Computed values

When TaMo3 (space group Cmcm) is calculated with PBEsol, the phonon-limited resistivity at 300 K is 5 μΩ cm.

When the Sc-Ti-In compound ScTiIn (space group Cmcm) is calculated with r2SCAN, the density of states within about 0.4 eV of the Fermi level is 0.511 states/eV per atom, the spin polarisation near the Fermi level is 49.75 %, the highest zone-centre vibration of the computed cell is 242.5 cm⁻¹ and the largest spin moment on one atom is 1.578 μB.

When the Ba-Mg-Ag-Zn compound BaMgAg₂Zn (space group Imm2) is calculated with PBEsol, the volume is 24 Å³/atom.

When half-Heusler HfIrAs is calculated with PBEsol, the highest zone-centre vibration of the computed cell is 215.1 cm⁻¹.

When Ta2Co (space group I4/mcm) (-2% biaxial strain in the (110) plane) is calculated with r2SCAN, the computed band gap is 0.0 eV. Measurements on unstrained Ta2Co (C16, I4/mcm) find a band gap of 0 eV (a metal, no gap).

When LiMgGaO₃ (lithium magnesium gallium oxide) (space group Imm2) is calculated with SevenNet-l3i5 (machine-learned potential), the highest zone-centre vibration of the computed cell is 565.2 cm⁻¹.

We ran r2SCAN on CuO (space group P42/mmc) (-0.8% uniaxial strain along [100]) (remark: without LO-TO splitting) and found that its highest zone-center phonon frequency is 535 cm-1. In the lab, unstrained CuO (monoclinic tenorite, C2/c) shows a highest zone-centre phonon of 633.5 cm⁻¹ (powder, in situ Raman).

When NbRuGe (space group P-6m2) is calculated with HSE06, the density of states within about 0.2 eV of the Fermi level is 0.364 states/eV per atom, the mean Fermi velocity is 7.455 10⁵ m/s, the shear modulus (Hill average) is 99.44 GPa, the Young's modulus (Hill average) is 261.5 GPa, the elastic constant C11 is 429.4 GPa and the elastic constant C12 is 233.4 GPa.